With r²SCAN, we obtain for Hf3MoC3N (space group Amm2, #38) an atomic volume of 12 Å3/atom.
With PET-OMAD-S (machine-learned potential), we obtain for perovskite YGaO3 (space group Pnma, #62) an atomic volume of 11 Å3/atom.
Calculations on plutonium monobismuthide (PuBi) (space group Fm-3m, #225) with GGA-PBEsol (remark: not the ground state) yield an atomic volume of 31 Å3/atom.
Calculations on TaPt2Se3Te3 (space group Cm, #8) with r²SCAN yield an atomic volume of 27 Å3/atom.
With GGA-PBEsol, we obtain for PbCdSnSe3 (space group C2) (remark: doubtful: it relaxed to a cell whose proportions differ from the given one's by over 8%) an atomic volume of 26 Å3/atom.
With GGA-PBEsol, we obtain for PdCu3Ag5 (space group Imm2, #44) an atomic volume of 15 Å3/atom.
With SevenNet-0 (machine-learned potential), we obtain for Pt5Ni7 (space group C2/m, #12) an atomic volume of 13 Å3/atom.
With PET-OMAD-S+D3(BJ) (machine-learned potential), we obtain for InAlSe3 (space group Cmc21) an atomic volume of 24 Å3/atom.
Calculations on Fe5Ir4 (space group I4/mmm) with r²SCAN yield an atomic volume of 13 Å3/atom.
With PET-OMat-S (machine-learned potential), we obtain for Mn3Sn (space group P63/mmc) an atomic volume of 13 Å3/atom.
With r2SCAN+D3(BJ), we obtain for Cu11Al (space group P-62m, #189) an atomic volume of 11 Å3/atom.
Calculations on D019 WIr3 (space group P63/mmc) with MACE-MPA-0 (machine-learned potential) yield an atomic volume of 15 Å3/atom. When WIr3 (P63/mmc) is measured, the volume is 14.35 Å³/atom (diffraction).
Calculations on Nb2TiSe6 (space group C2/m, #12) with rVV10 yield an atomic volume of 23 Å3/atom.
Calculations on Cd2Zn6Se5STe2 (space group Cm, #8) with r²SCAN yield an atomic volume of 25 Å3/atom.
Calculations on Pd8AgGa2 (space group C2/m) with PET-OMAD-S (machine-learned potential) yield an atomic volume of 15 Å3/atom.
Calculations on tricopper silicide (Cu3Si) (space group Pm-3m, #221) with GGA-PBEsol yield an atomic volume of 12 Å3/atom.